| formula | space group | system | experimental value | functional | remark | result |
|---|---|---|---|---|---|---|
| Al4O7Sn | Pmn2_1 | nitrogen at the oxygen position (NO) | - | r2SCAN, against HSE06's band edges | - | depth of N's deepest level 2.12 eV; defect's acceptor level, above the valence-band top 2.12 eV |
| ZnAl2S4 (zinc aluminum sulfide) | Fd-3m | (100) facet, another cut | - | r2SCAN meta-GGA | may be polar | surface energy 0.9 J/m2 |
| AgO32Pd24Sr7 | Im-3 | - | - | r2SCAN meta-GGA | - | shear modulus 67 GPa; Young's modulus 179 GPa |
| BaGe7P12 | R-3 | - | - | r2SCAN+rVV10 | - | volume 21 Å³/atom |
| Hf15O32Sn | Im-3m | - | - | QSGW | - | theoretical band gap 5.7 eV |
| GaO8V3 | P2_1/m | - | - | HSE06 hybrid DFT | - | theoretical least direct gap 2.54 eV; density 4.30 g/cm³; energy above competing phases 18 meV/atom |
| Ag2CdGeTe4 | I-4 | - | - | HSE06 hybrid DFT | - | theoretical least direct gap 0.84 eV; theoretical band gap with spin-orbit coupling 0.60 eV; density 5.82 g/cm³; energy above competing phases -9 meV/atom |
| Hg7Cd24NbTe32 | Cm | - | - | r2SCAN+rVV10 | - | volume 35 Å³/atom |
| Ca2GaN4P | Pmn2_1 | - | - | r2SCAN meta-GGA | - | density 3.74 g/cm³; energy above competing phases 206 meV/atom; cohesive energy 4.65 eV/atom |
| As2CdK4 | R-3m | - | - | G0W0 with spin-orbit coupling | - | theoretical band gap 1.7 eV |
| Ga4GeSb2Te | I-42m | - | - | derived from HSE06, and from the study of doping limits (r2SCAN, against HSE06's band edges) | - | span between the two doping limits 0.41 eV |
| BaO5PdPr2 | P4/mbm | - | volume = 15.03 Å³/atom (diffraction) | r2SCAN meta-GGA | - | volume 15 Å³/atom |